Computed values

MACE-MPA-0 (machine-learned potential) run on ZrCu2Cd (Fm-3m) finished: heat of formation = -0.15 eV per atom
HSE06@PBE run on Cd3In2GeO8 (Cm) finished: computed E_g (direct) = 1.946 eV
r2SCAN+rVV10 run on wurtzite CdTe, +2.25% shear deformation between [0001] and [1-100] finished: computed E_g (direct) = 1.083 eV [experimental value: CdTe (P63mc): band gap 1.47 eV (film, UV-Vis absorption)]
DFT (PBE) run on RuPtInSb (Cm), ε_biax = +1.2% in the (001) plane finished: average DOS within approximately ±0.2 eV of the Fermi level = 0.488 states/eV per atom, ΔE vs. the undeformed cell = 3.889 meV atom⁻¹, mean biaxial stress (tension positive) = 2.581 GPa
DFT-LDA run on Fe2Co5 (I4/mmm), ε_biax = -1.5% in the (001) plane (remark: doubtful) finished: net magnetic moment μ = 0.27 μ_B/atom
DFT (PBEsol) run on ordered SrZr0.5Ti0.5O3 (Pmm2) finished: energy difference ΔE with respect to the P4/mmm phase = -0.20 meV atom⁻¹
DFT (PBEsol) run on rutile TiO2 finished: computed E_g (direct) = 1.796 eV [experimental value: smallest direct gap 3.2 eV (rutile)]
MACE-MPA-0 (machine-learned potential) run on KOsCa2O6 (Fm-3m) finished: lowest q = 0 optical phonon frequency ν_opt (minus sign if imaginary) = -254.1 cm^-1
SevenNet-l3i5 (machine-learned potential) run on Pd2SbHg (Fm-3m) finished: lowest q = 0 optical phonon frequency ν_opt (minus sign if imaginary) = 55.43 cm^-1
r2SCAN meta-GGA run on MnPtAs (P4_2/mmc) finished: average DOS within approximately ±0.2 eV of the Fermi level = 0.353 states/eV per atom, spin polarisation in the vicinity of the Fermi level = -4.80 %, largest local spin magnetic moment μ_spin = 4.226 Bohr magnetons
r2SCAN meta-GGA run on Mn6ZnGeC2 (P4/mmm) finished: net magnetic moment μ = 1.27 μ_B/atom
PBE0 run on ScInO3 (R32) finished: computed E_g (direct) = 5.447 eV
DFT (PBEsol) run on Pb2SnS2Te (Immm) finished: cell volume per atom = 27.3 Å3/atom
PBE+D3(BJ) run on Al2O3 (R-3), +2% uniaxial deformation along [0001], cell otherwise fixed finished: hole eff. mass (directional harmonic avg.) = 2.178 m_e, ΔE vs. the undeformed cell = 3.749 meV atom⁻¹, σ (uniaxial, tension positive) = 6.566 GPa
DFT-LDA run on TaW (R-3m) finished: average DOS within approximately ±0.2 eV of the Fermi level = 0.851 states/eV per atom, avg. Fermi velocity v_F = 6.046 10⁵ m/s, energy difference ΔE with respect to the Cmmm phase = 419.2 meV atom⁻¹
HSE06@PBE run on Hg3S2Se (C2), ε_biax = +2% in the (001) plane finished: computed E_g (direct) = 1.709 eV
DFT (PBEsol) run on rhombohedral Sb (R-3m) finished: lattice constant a = 4.314 Å, c-axis length = 11.03 Å, volumetric mass density = 6.827 g cm⁻³, mean distance to the closest neighbouring atom = 2.920 Å [experimental value: a = 4.307, c = 11.273 Å (trigonal), density 6.6 g/cm³ (specific gravity)]
AM05 run on diamond cubic Si (Fd-3m) finished: cell volume per atom = 20.1 Å3/atom [experimental value: volume 20.02 Å³/atom (298 K, diffraction)]
r2SCAN meta-GGA run on ZnGeN2 (Ima2), under 5 GPa finished: cell volume per atom = 12.6 Å3/atom [experimental value: ZnGeN2 (Pna21) at ambient pressure: volume 11.40 Å³/atom (diffraction)]
LAK run on La2SnN2S2 (P-6m2), under 3 GPa (remark: doubtful: the gap is so narrow that the bands may be crossed or inverted) finished: computed E_g (direct) = 0.035 eV
DFT (PBEsol) run on wurtzite MgTe, ε_biax = -2.4% in the (0001) plane finished: lattice constant a = 4.453 Å, c-axis length = 7.577 Å, volumetric mass density = 3.878 g cm⁻³, mean distance to the closest neighbouring atom = 2.760 Å, smallest first-neighbour distance of magnesium = 2.760 Å, longest center-to-vertex distance in the Mg coordination polyhedron = 2.784 Å [experimental value: unstrained MgTe (P63mc): a = 4.54, c = 7.395 Å; unstrained MgTe (wurtzite, P63mc): density 3.85 g/cm³]
r2SCAN meta-GGA run on TaGe2 (I4/mmm) finished: average DOS within approximately ±0.2 eV of the Fermi level = 0.261 states/eV per atom, avg. Fermi velocity v_F = 8.418 10⁵ m/s
rVV10 run on CuZnO2 (P4mm) finished: heat of formation = -0.85 eV per atom
DFT (PBEsol) run on Tl2Te5 (I4/m), ε_biax = +0.8% in the (110) plane finished: cell volume per atom = 33.8 Å3/atom